First-principles data

At the DSH level, SnTiO3 (P21/m) (+2.4% biaxial strain in (010), no Poisson relaxation) shows a calculated Eg of 3.88 eV. Measurements on unstrained SnTiO3 (R-3) find a band gap of 1.82 eV (powder, diffuse reflectance).

At the HSE level, ZrPt5Sb (P4/mmm) shows a calculated Eg of 0.00 eV.